Computed values

Within AM05, La2BaO2 (space group I4/mmm) (biaxially strained by +3% in the (110) plane) (remark: doubtful: it relaxed to a cell whose proportions differ from the given one's by over 8%) is found to have an atomic volume of 33.3 Å³ per atom.
Au6PdHf (space group C2) was studied in DFT-HSE06 (remark: doubtful: it includes the strain energy of another functional's geometry), where its energy measured from that of the C2/m ordering with an unlike-pair fraction of 50% equals 8.053 meV atom⁻¹.
Within TM, PtZrO4 (space group I4_1md) is found to have a hole effective mass (harmonic mean over directions) of 1.576 mₑ.
C6H9BrN2Se2 (space group C2/c) (same cell size and shape as C6H9BrN2S2) was studied in HSE06+D3, where its calculated min. direct gap equals 3.338 eV.
In2NiZr6 (space group P-62m) was studied in SevenNet-l3i5 (machine-learned potential), where its elastic stiffness constant C44 equals 31.20 GPa, its isotropic Poisson ratio (VRH) equals 0.384, its isotropic aggregate V_P equals 4.207 km/s, its aggregate shear-wave velocity V_S equals 1.823 km/s and its elastic-constant Debye temperature T_D equals 219.4 K.
Within DFT-r2SCAN, IrYP (space group P-6m2) is found to have a mean density of states in a window of roughly ±0.2 eV centred on E_F of 0.599 states/eV per atom, a Fermi-surface average of v_F of 5.198 10⁵ m/s, a G_H of 53.00 GPa, a Young's modulus (Voigt–Reuss–Hill average) of 141.9 GPa, an elastic stiffness constant C11 of 276.4 GPa and an elastic stiffness constant C12 of 170.7 GPa.
Within MEAM (force field), Cu8Pd (space group I4/mmm) ([001] axis strained uniaxially by -1.2%) is found to have an E(ε) − E(0) of 0.395 meV atom⁻¹ and a uniaxial stress σ (positive in tension) of -0.876 GPa.
Within DFT-r2SCAN, TiZr2C2 (space group P4/mbm) is found to have a density of 6.452 g/cc, a mean distance to the closest neighbouring atom of 2.317 angstrom, a lattice parameter a of 6.298 angstrom, a c-axis lattice parameter of 3.301 angstrom and an average distance from the C site to its 9 nearest neighbors of 2.511 angstrom.
Within DFT-PBEsol, CrWB8 (space group Pmn21) is found to have an atomic volume of 7.9 Å³ per atom.
Within DFT-PBEsol, CdGeO3 (space group R-3c) (on the lattice of ZnGeO3) is found to have a hole effective mass (harmonic mean over directions) of 1.635 mₑ.
Within SevenNet-l3i5 (machine-learned potential), Ni2Sc3Si4 (space group C2/m) is found to have a lowest zone-center optical phonon frequency (negative if imaginary) of 106.5 cm-1.
Within DFT-r2SCAN, Ba3Ge4 (space group Immm) (under 1.5 GPa) is found to have an atomic volume of 29.5 Å³ per atom. In the lab, Ba3Ge4 (Cmmm) at ambient pressure shows a volume of 31.12 Å³/atom (diffraction).
Zn5Ag (space group Cmmm) ([010] axis strained uniaxially by -0.75%) was studied in MACE-MPA-0 (machine-learned potential), where its E(ε) − E(0) equals 0.158 meV atom⁻¹ and its uniaxial stress σ (positive in tension) equals -0.438 GPa.
Sr3SiO (space group Pnma) (-2.4% biaxial strain in the (001) plane) was studied in MACE-MPA-0 (machine-learned potential), where its atomic volume equals 24.8 Å³ per atom. Experiment gives unstrained Sr3SiO (Pnma) a volume of 25.54 Å³/atom (diffraction).
Within DFT-r2SCAN, Nb6TaZr (space group Amm2) (shear strain of +1.2% between the [001] and [010] directions) is found to have a mean density of states in a window of roughly ±0.2 eV centred on E_F of 1.430 states/eV per atom, an E(ε) − E(0) of 0.192 meV atom⁻¹ and a shear stress of 0.266 GPa.
Within DFT-HSE06, NbSe2 (space group I41/a) is found to have an atomic volume of 23.4 Å³ per atom. Measurements on NbSe2 (P-6m2) find a volume of 22.24 Å³/atom (diffraction).
Ni3Co6NbTi2 (space group R3m) (biaxially strained by -0.5% in the (11-20) plane) was studied in DFT-r2SCAN, where its atomic volume equals 11.4 Å³ per atom.
Within DFT-HSE06, Al3In2As3Sb2 (space group Imm2) (biaxially strained by +0.5% in the (001) plane) is found to have an atomic volume of 27.6 Å³ per atom.
Within DFT-PBEsol, Sn4Cu4Pt3NiSc4 (space group P-43m) is found to have a mean density of states in a window of roughly ±0.4 eV centred on E_F of 0.364 states/eV per atom.
Cu3Ni4Co (space group P2/m) (biaxially strained by -1% in the (001) plane) was studied in DFT-PBEsol, where its lattice parameter a equals 4.255 angstrom, its lattice parameter b equals 2.434 angstrom, its c-axis lattice parameter equals 8.165 angstrom, its density equals 9.509 g/cc, its mean distance to the closest neighbouring atom equals 2.431 angstrom and its shortest Co–X distance (X in the first shell) equals 2.424 angstrom.
C3H5N9 (space group P-1) (biaxially strained by -1.5% in the (001) plane) was studied in HSEsol, where its calculated min. direct gap equals 4.739 eV and its hole effective mass (harmonic mean over directions) equals 5.004 mₑ.
Within rVV10, C14H4Te12 (space group P-1) (under 3 GPa) is found to have an atomic volume of 18.5 Å³ per atom.
Within HSE12s, AuNb8 (space group I4/mmm) (biaxially strained by -2% in the (001) plane) is found to have an atomic volume of 17.4 Å³ per atom.
Li2Au (space group Immm) was studied in DFT-PBEsol, where its density equals 7.880 g/cc, its mean distance to the closest neighbouring atom equals 2.652 angstrom, its lattice parameter a equals 2.767 angstrom, its lattice parameter b equals 3.942 angstrom, its c-axis lattice parameter equals 8.147 angstrom and its average distance from the Li site to its 12 nearest neighbors equals 2.762 angstrom.